Simulation summary

Task: estimate the r²SCAN result for BaCuSi2 (#166).
Answer: electrical resistivity at 300 K 36 μΩ·cm

Q: What does r²SCAN give for potassium hexafluoroarsenate (#148) (uniaxially strained by +1.5% along [0001]) (remark: without LO-TO splitting)?
A: The highest-frequency Γ mode without LO–TO splitting is 678 cm-1.
Experimentally, unstrained KAsF6 (R-3) has a highest zone-centre phonon of 703 cm⁻¹ (powder, infrared absorption).

Task: estimate the GGA-PBEsol result for ordered In0.5Al0.5Sb (#21).
Answer: density of states within about 0.2 eV of the Fermi energy 0.375 states/eV per atom and average Fermi velocity 10.28 10⁵ m/s

Q: What does HSE give for ClF5Pb2 (#107)?
A: The formation enthalpy is -1.9 eV/atom.

Q: What does DFT-LDA give for AgHg2InSSe3 (#8)?
A: The mean atomic volume is 27 Å^3/atom.

Q: What does PET-OMAD-S (machine-learned potential) give for As5Ga3In4N2 (#160)?
A: The lowest zone-center optical phonon frequency (negative if imaginary) is 25.03 cm-1.

Q: What does GGA-PBEsol give for Au2PtZn3 (#123)?
A: The lowest zone-center optical phonon frequency (negative if imaginary) is 49.37 cm-1.

Task: estimate the HSE result for gadolinium pyrosilicate (#12) (+1.5% isotropic strain within the (100) plane).
Answer: net magnetic moment μ 1.3 μB/atom

Q: What does HSE give for Al4As4BSb (#119) (+4.5% [100]/[001] shear strain)?
A: The calculated lowest direct bandgap is 1.016 eV, the elastic strain energy is 7.674 meV atom⁻¹ and the shear stress is 2.468 GPa.

Q: What does GGA-PBEsol give for Na2BaSrSb2 (P-4m2)?
A: The static εr is 11.

Task: estimate the r²SCAN result for Bi3In4P (#215) (same cell size and shape as In4AsBi3).
Answer: lowest zone-center optical phonon frequency (negative if imaginary) 31.75 cm-1

Task: estimate the r²SCAN result for CsInS2 (R-3m).
Answer: static εr 13

Q: What does HLE17 give for F5SrY (#2) (remark: doubtful)?
A: The electron effective mass is 2.54 m_0.

Task: estimate the HSE result for Ni6SnV (#123).
Answer: density of states within about 0.2 eV of the Fermi energy 0.420 states/eV per atom, GH 92.55 GPa, VRH Young's modulus 241.1 GPa, c11 301.0 GPa, c12 152.5 GPa and c13 160.8 GPa

Task: estimate the r2SCAN+D3(BJ) result for rhombohedral molybdenum disulphide (+3.6% [1-100]/[0001] shear strain).
Answer: lowest zone-center optical phonon frequency (negative if imaginary) 287.8 cm-1

Q: What does r²SCAN give for GaPW2 (#99)?
A: The density of states within about 0.2 eV of the Fermi energy is 0.245 states/eV per atom and the average Fermi velocity is 3.936 10⁵ m/s.

Q: What does GGA-PBEsol give for CaPbSO6 (P312)?
A: The electron effective mass is 0.42 m_0.

Task: estimate the MACE-MPA-0 (machine-learned potential) result for Cu2Ir (#189).
Answer: c44 10.22 GPa and Poisson's ratio (Hill) 0.432

Task: estimate the SOGGA11 result for LaAg2Al2 (I4/mmm).
Answer: density of states within about 0.2 eV of the Fermi energy 0.660 states/eV per atom

Q: What does optB88-vdW give for CuCN (P6mm)?
A: The formation enthalpy is 0.3 eV/atom.
Experiment gives CuCN (phase not stated) a formation enthalpy of 96.2 kJ/mol, or 0.332 eV/atom (298 K).

Task: estimate the GFN1-xTB (tight binding) result for α-bismuth(III) telluride (uniaxially strained by -3.6% along [1-100]).
Answer: elastic strain energy 3.253 meV atom⁻¹ and σ (uniaxial, tension positive) -0.893 GPa

Q: What does r²SCAN give for AlCo4Nb (#216) (uniaxially strained by -0.75% along [001])?
A: The lowest zone-center optical phonon frequency (negative if imaginary) is 25.05 cm-1.

Task: estimate the optB86b-vdW result for Zr2Nb2CN (P3m1) (on the lattice of Ta2Nb2CN).
Answer: density of states within about 0.2 eV of the Fermi energy 0.599 states/eV per atom

Q: What does PET-OMat-S (machine-learned potential) give for SnSr2 (#225)?
A: The GH is 17.62 GPa, the VRH Young's modulus is 42.50 GPa, the c11 is 54.61 GPa, the c12 is 8.82 GPa, the c44 is 14.78 GPa and the Poisson's ratio (Hill) is 0.206.

Q: What does HSE give for Sc2YGaN4 (C2/m)?
A: The polycrystalline transverse sound velocity is 4.710 km s⁻¹ and the θD from elastic constants is 685.3 K.

Task: estimate the r²SCAN result for ordered Sc0.2Al0.8N (#119).
Answer: a-axis lattice constant 3.154 Å, c lattice constant 22.45 Å, crystal density 3.314 g/cm³, average nearest-neighbor distance 1.921 Å, shortest bond length from Sc to its first coordination sphere 2.069 Å and longest Sc bond length in the first coordination shell 2.069 Å

Q: What does RPA@r2SCAN give for H6MgSr2 (#164)?
A: The formation enthalpy is -0.5 eV/atom.

Task: estimate the GGA-PBEsol result for Al2GaInN4 (#160).
Answer: lowest zone-center optical phonon frequency (negative if imaginary) 83.88 cm-1

Q: What does HSE give for AgCo3NbTa (#160) (remark: without LO-TO splitting)?
A: The highest-frequency Γ mode without LO–TO splitting is 376 cm-1.

Q: What does r²SCAN give for Au2CdI4 (#111)?
A: The hole effective mass (harmonic mean over directions) is 0.479 m_0.

Task: estimate the GGA-PBEsol result for Pb4Se4TeZn (#87).
Answer: formation enthalpy -0.4 eV/atom

Task: estimate the r²SCAN result for GaAlB2N4 (Amm2) (-2.25% biaxial strain in the (001) plane, other dimensions held).
Answer: lowest zone-center optical phonon frequency (negative if imaginary) 204.6 cm-1